DFT results

* barium bismuth fluoride BaBiF6 (P1, triclinic): r2SCAN+rVV10 density 6.21 g/cm^3, energy relative to competing phases 57 meV per atom, atomization energy per atom 4.31 eV/atom
* cesium calcium chloride CsCaCl3 (Cmcm, orthorhombic): DFT-PBE V/N 32.5 A^3/atom
* Ca-Lu-Mg-Ga compound CaLu3Mg2Ga3 (Amm2, orthorhombic): DFT-r2SCAN net magnetic moment μ 0.00 μ_B/atom
* iridium vanadium oxide IrVO4 (P2_12_12, orthorhombic): DFT-r2SCAN net magnetic moment μ 0.00 μ_B/atom
* CaB2S4 (I-4): DD-RSH-CAM theoretical difference between the lowest direct and fundamental band gaps (E_dir − Eg) in DD-RSH-CAM 0.22 eV
* YRh3B2 (P6/mmm): the RPA on formation and cohesion (on PBEsol's orbitals) ΔEf^RPA -0.73 eV/atom, cohesive energy E_coh from ACFDT-RPA 5.94 eV/atom
* Th-In-Al compound Th6InAl (Fm-3m, cubic): DFT-r2SCAN formation energy per atom -0.17 eV/atom
* Mn-Fe compound MnFe (P4/mmm, tetragonal): DFT-r2SCAN V/N 12.7 A^3/atom
* gadolinium scandium germanide GdScGe (I4/mmm, tetragonal): DFT-r2SCAN V/N 23.6 A^3/atom
* CdGeO3 (I-4, tetragonal): DFT-r2SCAN V/N 15.7 A^3/atom [experimental value: CdGeO3 (C2/c): volume 12.98 Å³/atom (diffraction)]
* yttrium chromium oxide Y2Cr2O7 (Fd-3m, cubic): DFT-r2SCAN V/N 11.1 A^3/atom
* Sc-Mg-In compound ScMgIn (P3m1, trigonal), (11-20) surface plane: DFT-r2SCAN surface energy per unit area 0.98 J/m²